ordered Ge0.75Si0.25 (P-3m1, No. 164) (uniaxial strain ∥ [0001]: +1.6%) was studied in GFN1-xTB (tight binding) (remark: without LO-TO splitting), where its top optical phonon equals 321 cm⁻¹.
TiHfPb2O6 (P4mm, No. 99) was studied in PBEsol (remark: without LO-TO splitting), where its top optical phonon equals 770 cm⁻¹.
Within r2SCAN, ordered CsCl0.5Br0.5 (P4/mmm, No. 123) (under biaxial strain of +3.6% in the (001) plane) (remark: without LO-TO splitting) is found to have a top optical phonon of 119 cm⁻¹.
Within r2SCAN, RbNaH2O2 (Pm) (remark: without LO-TO splitting) is found to have a top optical phonon of 3821 cm⁻¹.
Within PET-MAD-S 1.6 (machine-learned potential), GaAlSb2 (R3m) (+1% biaxial strain in the (0001) plane) (remark: without LO-TO splitting) is found to have a top optical phonon of 316 cm⁻¹.
In4Si3O12 (I-43d) was studied in MACE-MPA-0 (machine-learned potential) (remark: without LO-TO splitting), where its top optical phonon equals 963 cm⁻¹.
delta-AuSn (P63/mmc) (+1.5% shear strain between [0001] and [11-20]) was studied in PET-OMat-S (machine-learned potential) (remark: without LO-TO splitting), where its top optical phonon equals 153 cm⁻¹.
AlFe2Bi3O9 (Cmmm, No. 65) was studied in PET-OMat-S (machine-learned potential) (remark: without LO-TO splitting), where its top optical phonon equals 754 cm⁻¹.
Within PBE, an ultrathin sheet of germanium(II) selenide (remark: without LO-TO splitting) is found to have a top optical phonon of 227 cm⁻¹.
VIrTa (Pnma, No. 62) was studied in PET-OMat-S (machine-learned potential) (remark: without LO-TO splitting), where its top optical phonon equals 308 cm⁻¹.
Measurements on Mg2Sn (Fm-3m) find a highest zone-centre phonon of 221 cm⁻¹ (antifluorite, ceramic, 300 K, Raman spectroscopy). Within PBE+D3, antifluorite dimagnesium stannide (remark: without LO-TO splitting) is found to have a top optical phonon of 214 cm⁻¹.
Within PBE, ordered SnS0.5Se0.5 (R-3m, No. 166) (under biaxial strain of -1% in the (11-20) plane) (remark: without LO-TO splitting) is found to have a top optical phonon of 183 cm⁻¹.
Au2SiP2 (Cmcm, No. 63) was studied in PBE (remark: without LO-TO splitting), where its top optical phonon equals 550 cm⁻¹.
Experimentally, AlAs (zinc blende, F-43m) has a highest zone-centre phonon of 363 cm⁻¹ (Raman). Within PBEsol, WZ aluminium arsenide (remark: without LO-TO splitting) is found to have a top optical phonon of 357 cm⁻¹.
BaLiP (P-62m, No. 189) (under biaxial strain of +0.8% in the (0001) plane) was studied in PBEsol (remark: without LO-TO splitting), where its top optical phonon equals 286 cm⁻¹.
Within PET-OMat-S+D3(BJ) (machine-learned potential), MoSTe (R3m, No. 160) (+2% strain along [1-100], no Poisson relaxation) (remark: without LO-TO splitting) is found to have a top optical phonon of 419 cm⁻¹.